- TiFe$_7$ (space group Im-3m): r2SCAN volume 12.0 Å³/atom
- Ga3SiCN3 (space group Pm): r2SCAN+rVV10 volume 11.0 Å³/atom
- RuO2 (space group P42/mnm): PBEsol volume 10.3 Å³/atom [experimental value: volume = 10.46 Å³/atom (diffraction)]
- antiperovskite Co$_3$CuN: r2SCAN volume 10.3 Å³/atom
- Hg$_3$ZnS$_4$ (space group P-43m): r2SCAN volume 24.2 Å³/atom
- MgCd$_3$S$_4$ (space group Pmn2$_1$): r2SCAN+rVV10 volume 24.4 Å³/atom
- zinc-blende GaSb (space group F-43m): r2SCAN+rVV10 volume 28.4 Å³/atom
- ThIrPt$_2$B (space group P4mm): r2SCAN volume 16.4 Å³/atom
- HoMgNi (space group Cmcm): r2SCAN volume 20.7 Å³/atom
- Pt6Cu5As (space group Immm): r2SCAN volume 13.8 Å³/atom
- thallium antimonide (space group C2/m): rev-vdW-DF2 volume 31.9 Å³/atom [experimental value: TlSb (Pm-3m): volume = 28.76 Å³/atom (diffraction)]
- Zr$_6$CuBi$_2$ (space group P-62m): r2SCAN volume 22.4 Å³/atom
- HfMoSi (space group Pnma): r2SCAN volume 16.4 Å³/atom
- Cs4ZrTe4 (space group C2/c): r2SCAN volume 52.4 Å³/atom
- CZSiS (space group Pmn2$_1$): r2SCAN volume 17.9 Å³/atom [experimental value: volume = 18.26 Å³/atom (296 K, diffraction)]
- Zr$_4$InGe$_7$ (space group Pmm2): r2SCAN volume 19.0 Å³/atom
- CdCl2 (space group R-3m), no spin: r2SCAN+rVV10 volume 24.7 Å³/atom [experimental value: CdCl2 (R-3m): volume = 24.94 Å³/atom (diffraction)]
- Y2PtGa (space group P21/m): r2SCAN volume 22.9 Å³/atom
- KLaTe$_4$ (space group P4/nbm): r2SCAN volume 36.6 Å³/atom
- SrCuScTe3 (space group Cmcm): r2SCAN volume 28.0 Å³/atom
- ZnHfF$_6$ (space group Fm-3m): PBE0 volume 16.4 Å³/atom
- K$_7$Au$_3$O$_2$ (space group I4/mmm): r2SCAN volume 30.4 Å³/atom
- Sr$_3$CdV$_{12}$O$_{32}$ (space group C2/m): r2SCAN+U volume 13.8 Å³/atom
- Zr3ZnS (space group Cmcm): r2SCAN volume 19.7 Å³/atom
- gamma-tristrontium tungstate: HSE06 volume 14.3 Å³/atom
- SmGaSb2 (space group C2221): r2SCAN volume 26.3 Å³/atom [experimental value: volume = 25.77 Å³/atom (295 K, diffraction)]
- TiV$_2$Ga (space group Cmcm): PBEsol volume 14.4 Å³/atom
- Ag16CuCd8Si7O32 (space group P1): r2SCAN volume 13.5 Å³/atom
- lithium nickel dioxide (space group C2/m): r2SCAN volume 8.3 Å³/atom
- CdGa2S4 (space group C2/m): r2SCAN volume 22.8 Å³/atom [experimental value: CdGa2S4 (I-4): volume = 22.37 Å³/atom (diffraction)]
- Mn$_{13}$Fe$_2$ (space group P-1): r2SCAN volume 14.1 Å³/atom
- InTe2Se (space group P21/c): r2SCAN+rVV10 volume 31.4 Å³/atom